Calculated properties

At the r²SCAN level, Zr3BN (Cmcm) shows a modulus of rigidity (G) of 92 GPa and a Young's modulus E of 236 GPa. At the HSE level, Mg6VO8 (Fm-3m) shows a computed min. direct gap of 2.95 eV. At the the study of adsorption in HSE06+D4 (starting from r2SCAN's structures) level, the (100) surface of K2Zn5As4 (Cmcm) (remark: at this coverage) shows an adsorption energy ΔE_H calculated with HSE06+D4 of 0.43 eV. According to r²SCAN, the (111) face of ZrCuSi (Pnma) has a workfunction of 3.41 eV. At the r2SCAN+rVV10 level, Sc5SnTe5 (C2/m) shows a density of 5.46 g/cm3, an E_hull (compound itself excluded from the hull) of 19 meV/atom, a crystal binding energy relative to isolated atoms of 4.67 eV atom⁻¹ and a DOS at the Fermi level of 0.26 per eV per atom. At the r2SCAN+rVV10 level, Na6MgTi3Si2O8(PO4)4 (P1) shows a depth of the hole polaron level of 2.29 eV and a self-trapping energy E_ST of a hole of 0.974 eV. According to HSE, Ag2CdGeTe4 (I-4) has a computed min. direct gap of 0.79 eV and a bandgap calculated with spin–orbit coupling (SOC) of 0.54 eV. At the HSE level, DyMg2Cr3S8 (R-3m) (remark: 4f levels left out) shows a computed min. direct gap of 2.70 eV. At the r2SCANh level, ordered Ba0.75Sr0.25TiO3 (I4mm) shows an enthalpy of formation of -3.44 eV atom⁻¹. At the r²SCAN level, pyrochlore Gd2Mo2O7 (remark: the magnetic order is undecided) shows a magnetic moment of 1.64 μ_B/atom. In experiments on it, the saturation moment per atom is 1.436 μB (cubic pyrochlore, powder, 2.5 K, magnetisation). At the HSE level, BiTiO3Br (Pnma) shows an enthalpy of formation of -2.09 eV atom⁻¹. At the HSE level, BaCdO2 (Pnma) shows a computed E_g of 2.25 eV. According to the study of adsorption in HSE06+D4 (starting from r2SCAN's structures), the (11-21) face of HfRhGa (P-62m) (remark: on one of two sides that nearly tie) has an adsorption energy ΔE_H calculated with HSE06+D4 of -0.83 eV. At the the study of adsorption in HSE06+D4 (starting from r2SCAN+rVV10's structures) level, the (101) face of AgCuHgSnTe4 (I-4) (remark: on one of two sides that nearly tie) shows an adsorption energy ΔE_S calculated with HSE06+D4 of 0.00 eV and a HSE06-D4 adsorption energy of O relative to that of S of 1.565 eV. At the r2SCAN+rVV10 level, the (111) face of W5Si3 (I4/mcm) shows an E_surf of 2.92 J m-2. At the r2SCAN+rVV10 level, tetragonal ZnF2 shows a magnetic moment of 0.00 μ_B/atom. According to r²SCAN, Mn3Ir5 (Cmmm) has a density of 16.97 g/cm3, an E_hull (compound itself excluded from the hull) of 36 meV/atom, a crystal binding energy relative to isolated atoms of 5.97 eV atom⁻¹ and a DOS at the Fermi level of 0.77 per eV per atom. According to HSE, BaLaCuTe3 (Cmcm) has a computed min. direct gap of 1.64 eV and a bandgap calculated with spin–orbit coupling (SOC) of 1.12 eV. According to r²SCAN, the (111) face of Ag26CrF27 (Fm-3m) (remark: perhaps lowered by a distortion) has an E_surf of 0.48 J m-2. According to r2SCAN+rVV10, a neutral Te vacancy defect (Vac_Te) in arsenopyrite-type RuSbTe (P21/c) (Te-rich conditions) has a ΔE_f of 4.23 eV. According to r²SCAN, the (100) surface of TaNiAl (Amm2) has a fluorine adsorption energy calculated with the r²SCAN functional of -2.048 eV. According to r2SCAN+rVV10, ordered Rb0.5Na2.5Bi (Immm) has a computed E_g of 0.00 eV. At the r²SCAN level, NaCd3O4 (Cmmm) shows an elongation of the equilibrium crystal shape of 1, a flatness of the crystal's equilibrium form of 1.09, an area-weighted mean surface energy from the Wulff construction of 0.639 J m-2, a formation energy E_f of 5 nm NPs of -1.119 eV atom⁻¹ and a sphericity of the Wulff shape of 0.81. At the r²SCAN level, Mg2ScSbO6 (R3) shows an atomic volume of 11.0 Å³/atom.